DFT results

Li3Sb [Fm-3m], neutral H interstitial, 32-atom cell by DFT (r2SCAN) -> calculated HOMO-LUMO gap 0.000 eV
InGaSeTe, isolated sheet by revPBE+D3 -> calculated band-gap energy 0.6 eV
CsTaTe₃ [P6₃/mmc, no. 194], (101̄0)-oriented surface, 20.7 Å film by WC -> workfunction 3.6 eV
Cs₂PdHgCl₆ [I4/mmm, no. 139] by DFT-PBE -> one-third of the trace of the high-frequency dielectric tensor 4.182, mean long-wavelength refractive index 2.045
Sn₂BiSb₃Te₈ [Pm, no. 6] by DFT (r2SCAN) -> formation energy from the elements -0.1 eV per atom
Al₄TeSeS₂ [P3m1, no. 156], v_Al (q = 0) (site 4 of 4), 32-atom cell, from the pure elements by SevenNet-l3i5+D3(BJ) (machine-learned potential) -> energy of formation 0.4 eV
MgZr₂TiBi₂ [Immm, no. 71], (100)-oriented surface, 8.3 Å film by DFT-PBE -> mean NN distance 2.977 Å, vertical distance between the film's topmost and bottommost nuclei 7.261 Å, minimum interatomic distance 2.851 Å
m-zirconia by DFT-PBE -> average volume per atom 12 A^3/atom [measured: volume 11.88 Å³/atom (diffraction)]
ScZn₂Te₃H [P6̄m2, no. 187], (112̄0)-oriented surface, 3.9 Å film by DFT (r2SCAN) (remark: doubtful: it includes the strain energy of another functional's geometry) -> specific surface energy 0.0 J/m^2
GeSiO₄ [P2₁, no. 4], (001)-oriented surface, 14.1 Å film by PET-OMAD-S (machine-learned potential) -> specific surface energy 1.6 J/m^2
MnBi₂Se₂Te₂ [R3m, no. 160] by DFT (LDA) (remark: doubtful: it includes the strain energy of another functional's geometry) -> formation energy from the elements -0.2 eV per atom
Mo₃ReS₈ [Pm, no. 6], isolated sheet, 2 layers by PBE+D3(BJ) (remark: doubtful) -> workfunction 4.2 eV
Cd₅S₂SeTe₂ [Cm, no. 8], Cl_S (site 2 of 2), 1 in 6 by r2SCAN+D3(BJ)-ATM (remark: doubtful: it includes the strain energy of another functional's geometry) -> energy of substitution 0.6 eV
Cr2GaC MAX phase [P63/mmc], (11-20) surface, 4.3 Å film by DFT-PBEsol (remark: doubtful) -> workfunction 4.3 eV
ScGaN₂ [R3̄m, no. 166], (101̄0)-oriented surface, 5.4 Å film by DFT-PBE -> calculated band-gap energy 0.9 eV
germanium dioxide [P4₃2₁2, no. 96], (001)-oriented surface, 9.1 Å film by DFT (LDA) (remark: doubtful: it includes the strain energy of another functional's geometry) -> specific surface energy 1.7 J/m^2
Sr2HfTiO6 [P4mm] by SevenNet-l3i5 (machine-learned potential) -> formation energy from the elements -3.2 eV per atom
Ga3AsSb2 [I-4m2], (100) surface, 4.2 Å film by DFT-PBEsol -> IP 4.8 eV
c-boron arsenide by DFT (LDA) -> average volume per atom 13 A^3/atom [measured: volume 13.63 Å³/atom (diffraction)]
silver, (0001) slab, about 14 Å thick, with Ti for the outermost Ag by DFT-PBE -> mean NN distance 2.909 Å, distance between the outermost atomic planes 11.95 Å, distance from a substituted site to the nearest host atom in the film 2.894 Å
copper(I) sulfide [P4₃2₁2, no. 96], (001)-oriented surface, 5.2 Å film by PET-OMAD-S (machine-learned potential) -> specific surface energy 0.6 J/m^2
KH2N [P21/m], neutral N interstitial, 32-atom cell by DFT (r2SCAN) -> calculated largest gap near EF 1.811 eV, calculated HOMO-LUMO gap 1.811 eV
MgZnSe₂ [P3m1, no. 156], (112̄0)-oriented surface, 6.1 Å film by DFT-PBEsol -> E_vac − E_CBM 3.5 eV
Ba₂SrSi₆ [C2/m, no. 12] by DFT (LDA) -> electronic density of states near the Fermi level (within about 0.2 eV) 0.289 states/eV per atom